DFT results

Crystal & Symmetry & System & experiment & Method & Remark & Volume [Å³/atom] \\
\hline
UH2O4 & Cmce & - & UH2O4 (Pbca): volume = 12.59 Å³/atom (diffraction) & PBEsol+U+SOC & - & 10.5 \\
FeNiF6 & R-3, rhombohedral & at 4 GPa & - & r²SCAN & - & 10.7 \\
NiTa2O6 & Cmmm & - & NiTa2O6 (P42/mnm): volume = 11.33 Å³/atom (diffraction) & SevenNet-0 (machine-learned potential) & not the ground state & 11.7 \\
AgAl2Te4 & P-42m, tetragonal & - & - & HSE & - & 32.0 \\
C6H6BrN & P21/m, monoclinic & at 3 GPa & C6H6BrN (P21/m) at ambient pressure: volume = 11.43 Å³/atom (120 K, diffraction) & r2SCAN+D3(BJ) & - & 9.3 \\
ordered Cd0.5Zn0.5Se0.875Te0.125 & Pmm2, orthorhombic & - & - & GGA-PBEsol & - & 25.9 \\
Li10Zn4O9 & P42/nmc, tetragonal & +0.5% biaxial strain parallel to (001) & - & r²SCAN & - & 9.5 \\
CaBi2S4 & R-3m & - & - & HSE06+D3(BJ) & - & 24.1 \\
AuZn2Ge & P4/mmm, tetragonal & - & - & r²SCAN & - & 16.4 \\
D019 Ti3In & P63/mmc & -1% uniaxial strain along [1-100] & - & r²SCAN & - & 17.9 \\
BaLa2Fe & R-3m, rhombohedral & - & - & r²SCAN & - & 36.9 \\
RuO4 & C2/c, monoclinic & +2% biaxial strain parallel to (001) & - & DFT-LDA & - & 13.6 \\
NaCaSb & F-43m & - & - & GGA-PBEsol & - & 32.5 \\
Sc2V2O7 & C2/m, monoclinic & spin polarization neglected & - & r²SCAN & - & 12.7 \\
HfTaF6 & Fm-3m & - & - & WC & doubtful: a missing or small moment may come from starting with too little spin, or none & 17.3 \\
C3H5N5 & P21/c, monoclinic & at 4 GPa & C3H5N5 (P21/c) at ambient pressure: volume = 9.31 Å³/atom (295 K, diffraction) & r2SCAN+D3(BJ) & - & 7.4 \\